{"compound": "ScCdInO₄", "space_group": "R3m", "system": "external pressure of 5 GPa", "method": "DFT (PBEsol)", "a-axis length [Å]": 3.420, "unit cell dimension c [Å]": 27.54, "density [g/cm^3]": 6.004, "average nearest-neighbor distance ⟨dNN⟩ [Å]": 2.085, "minimum distance from Cd to its nearest neighbors [Å]": 2.141, "maximum first-shell Cd–neighbour separation r_max [Å]": 2.162}
{"compound": "thortveitite-type indium germanate", "space_group": "C2/m", "system": "external pressure of 6 GPa", "method": "DFT (PBE)", "a-axis length [Å]": 6.670, "lattice constant b [Å]": 8.788, "unit cell dimension c [Å]": 4.958, "density [g/cm^3]": 5.681, "average nearest-neighbor distance ⟨dNN⟩ [Å]": 1.831, "minimum distance from Ge to its nearest neighbors [Å]": 1.750, "measured": "In2Ge2O7 (C2/m): a = 6.647, b = 8.773, c = 4.918 Å (300 K, X-ray diffraction, on the paper's own axes)"}